Simulation summary

At the GLLB-SC level, CuPt-ordered GaInP2 in R3m, No. 160 (pressurized to 0.5 GPa) shows a calculated minimum direct energy gap of 1.524 eV. Experimentally, Ga0.5In0.5P (CuPt-ordered, R3m) at ambient pressure has a band gap of 1.85 eV (298 K, ordered alloy, smallest gap observed).
According to MACE-MPA-0 (machine-learned potential), SbNbO4 in P-1 has an enthalpy of formation of -2.21 eV per atom.
According to MACE-MPA-0 (machine-learned potential), PdPt3Si2 in Amm2, No. 38 (+2% biaxial strain in (010), no Poisson relaxation) has a strain energy Es of 13.36 meV/atom and a half-trace of the in-plane stress tensor (compression negative) of 6.810 GPa.
At the DFT-r2SCAN level, GaAlNAs in Cm, No. 8 (Cm-ordered, unlike-pair fraction 56%) shows an enthalpy of formation of -0.44 eV per atom.
At the HSE06@PBE level, AlGa2N3 in P3m1, No. 156 ((10-10)-plane biaxial strain: +1.2%) shows a calculated minimum direct energy gap of 3.216 eV. As measured, AlGa2N3 (alloy, P63mc) has a band gap of 4.09 eV (film, photoluminescence peak).
At the rev-vdW-DF2+U level, manganese metatitanate-I (remark: doubtful) shows a hole effective mass (harmonic mean over directions) of 2.848 m_0.
At the DFT-PBE level, Co3La2 in Cmce, No. 64 (+1% [100] uniaxial strain) shows a N(E) within ~0.2 eV of EF of 0.960 states/eV per atom, a spin polarisation of the electronic states near the Fermi level of -25.90 %, a maximum spin magnetic moment on a single atom of 0.868 μ_B, a strain energy Es of 0.278 meV/atom and an axial stress under uniaxial loading (tensile positive) of 0.487 GPa. When unstrained Co3La2 (Cmce) is measured, the ordered moment is 0.35 μB (powder, for Co, neutron diffraction).
According to DFT-PBEsol, antifluorite dirubidium selenide (pressurized to 4 GPa) has a calculated Eg of 2.09 eV.
According to DFT-r2SCAN, Al2InSb3 in P3m1, No. 156 has a calculated minimum direct energy gap of 1.113 eV.
According to DFT-PBEsol, Ta2YCs2O8 in P4/mmm, No. 123 (remark: doubtful) has a N(E) within ~0.4 eV of EF of 0.379 states/eV per atom.
At the rSCAN level, manganese nickel nitride (Mn3NiN) in Pm-3m, No. 221 shows an average volume per atom of 9.9 Å3/atom.
According to CHGNet 0.3.0 (machine-learned potential), Ca2SbVO6 in P2_1/c, No. 14 has a bulk modulus of 131 GPa.
At the PET-OMat-S (machine-learned potential) level, Sn4CuAg11 in Amm2, No. 38 ((001)-plane biaxial strain: +2.4%) shows a strain energy Es of 4.748 meV/atom and a half-trace of the in-plane stress tensor (compression negative) of 1.615 GPa.
According to DFT (LDA), Al2GaAs3 in Cmcm, No. 63 (pressurized to 8 GPa) has a N(E) within ~0.4 eV of EF of 0.399 states/eV per atom.
At the DFT (LDA) level, CdPbSSe in P4/mmm, No. 123 shows a N(E) within ~0.2 eV of EF of 0.163 states/eV per atom and an average vF of 6.371 10⁵ m/s.
According to DFT-PBEsol, SnGaAg6 in Pmm2, No. 25 has a lattice parameter a of 4.683 angstrom, a lattice parameter b of 5.850 angstrom, a lattice constant c of 5.046 angstrom, a ρ_calc of 10.04 g/cm^3, a mean distance to the closest neighbouring atom of 2.861 angstrom and a shortest Sn–neighbor distance in the first coordination shell of 2.903 angstrom.
According to HSE06@PBE, SnSe2 in Ibam has a calculated minimum direct energy gap of 2.358 eV. Experiment gives SnSe2 (CdI2 type (C6), P-3m1) a smallest direct gap of 1.62 eV (direct transition, optical absorption).
At the MACE-MPA-0 (machine-learned potential) level, CdHgSe2 in P3m1, No. 156 (pressurized to 4 GPa) (remark: without LO-TO splitting) shows a highest optical phonon frequency at Γ of 183 cm-1.
According to HSEsol, zinc-blende gallium mononitride in F-43m, No. 216 has a calculated Eg of 2.75 eV. Measurements on GaN (F-43m) find a band gap of 3.3 eV (zincblende, 0 K).
At the DFT-PBE level, TiFeLa2O6 in P4/mmm, No. 123 shows a ⟨d⟩ from the Ti site to its 6 NNs of 1.943 angstrom.
According to PET-OMAD-S (machine-learned potential), Si2CGe in Cm, No. 8 (uniaxially strained by +2.4% along [100], zero transverse strain) has a strain energy Es of 5.998 meV/atom and an axial stress under uniaxial loading (tensile positive) of 5.270 GPa.
According to WC, an isolated sheet of NiCoO4 (uniaxial ε = +1% along the shortest lattice translation) has a work function φ of 7.78 eV.
According to DFT-PBEsol, CrWO6 in Cmm2, No. 35 (strained +3.6% in shear between [010] and [001]) has a me* of 0.91 m_0.
According to MACE-MPA-0+D3(BJ) (machine-learned potential), Sn3SiO8 in Cmmm has an enthalpy of formation of -2.11 eV per atom.
According to DFT-r2SCAN, strontium aluminum niobate (Sr2AlNbO6) in P4/mmm, No. 123 (-3% biaxial strain in (100), no Poisson relaxation) (remark: doubtful) has a me* of 0.42 m_0.
According to DFT-PBEsol, GaAlO3 in R3c has a total energy with respect to the R-3-ordered phase of 0.134 meV/atom.
At the HSE06@PBE level, an isolated sheet of SnZrS4 (in-plane uniaxial ε = +2.4%, ⊥ shortest lattice translation) shows an electron affinity of 6.06 eV.
According to DFT (LDA), Cd8S2Se3Te3 in Pm, No. 6 (remark: doubtful: it includes the strain energy of another functional's geometry) has an enthalpy of formation of -0.43 eV per atom.
According to DFT-PBEsol, Si2CN4 in Aea2 (+2.4% biaxial strain in the (001) plane) has a calculated Eg of 4.24 eV.
According to PET-OMat-S (machine-learned potential), MgNi2Sn in Fm-3m has a polycrystalline longitudinal sound velocity of 4.860 km/s, a speed of sound (shear waves, polycrystal) of 2.507 km/s and a ΘD (elastic) of 341.6 K.
According to SCAN, ZrAl2PbO6 in P4/mmm, No. 123 has a bulk modulus of 222 GPa.
At the DFT-PBEsol level, PdNi3Si4 in Pm, No. 6 (+1.2% [010] uniaxial strain) shows an average volume per atom of 12.6 Å3/atom.